Computed values

| Formula | Symmetry | Case | Functional | Result | expt. |
|---|---|---|---|---|---|
| Al2CaMg2 | No. 139 | - | LDA | density of states within about 0.2 eV of the Fermi energy 0.467 states/eV per atom | - |
| FMnSe | No. 156 | [11-20]–[1-100] shear strain: +0.75% | HSE06 | density of states within about 0.2 eV of the Fermi energy 0.202 states/eV per atom; spin polarization ratio near the Fermi energy 99.80 %; largest atomic spin magnetic moment 4.172 μ_B | - |
| MgPt4Y | No. 216 | fixed MgYNi4 cell | HSE06 | density of states within about 0.2 eV of the Fermi energy 0.308 states/eV per atom | - |
| IrCu3 | P63/mmc | - | HSE06 | density of states within about 0.2 eV of the Fermi energy 0.511 states/eV per atom | - |
| Cr2Mn | Cmcm | +0.8% biaxial strain in the (010) plane | r2SCAN+rVV10 | density of states within about 0.2 eV of the Fermi energy 1.079 states/eV per atom; energy difference ΔE with respect to the unstrained lattice 2.190 meV per atom; mean in-plane stress σ∥ (positive = tensile) 3.890 GPa | - |
| FeSb2 | No. 140 | - | r2SCAN+SOC | density of states within about 0.2 eV of the Fermi energy 0.474 states/eV per atom; largest atomic spin magnetic moment 2.803 μ_B; largest absolute orbital contribution to an atom's magnetic moment 0.081 μ_B | - |
| Hf2Te6Ti | No. 164 | - | rVV10 | density of states within about 0.2 eV of the Fermi energy 0.399 states/eV per atom | - |
| CaLuSeTe | No. 160 | - | r²SCAN | density of states within about 0.2 eV of the Fermi energy 0.374 states/eV per atom; mean Fermi speed 6.018 10⁵ m/s; intraband plasma frequency ωp (isotropic average) 3.977 eV; bare in-plane plasma frequency ωp,ab 4.305 eV; unscreened plasma frequency along c 3.222 eV; direction-averaged resistivity scaling figure of merit (ρ0λ) 20.43 10⁻¹⁶ Ω m² | - |
| hcp Ti | - | -2.4% [1-100] uniaxial strain | PBEsol | density of states within about 0.2 eV of the Fermi energy 1.149 states/eV per atom; mean Fermi speed 2.673 10⁵ m/s; intraband plasma frequency ωp (isotropic average) 3.945 eV; direction-averaged resistivity scaling figure of merit (ρ0λ) 11.03 10⁻¹⁶ Ω m²; energy difference ΔE with respect to the unstrained lattice 4.658 meV per atom; uniaxial stress σ (positive in tension) -3.260 GPa | unstrained Ti (P63/mmc): plasma energy 2.52 eV (Drude fit by eye to infrared optical constants) |
| Mo3Ti | No. 63 | - | LDA | density of states within about 0.2 eV of the Fermi energy 0.726 states/eV per atom | - |
| La5LuIn2N2 | I4/mmm | - | HSE06 | density of states within about 0.2 eV of the Fermi energy 0.386 states/eV per atom; GH 49.71 GPa; E_VRH 122.0 GPa; C11 130.3 GPa; C12 46.23 GPa; C13 44.41 GPa | - |
| PtCuGa4 | P4/mmm | - | vdW-DF-cx | density of states within about 0.2 eV of the Fermi energy 0.315 states/eV per atom | - |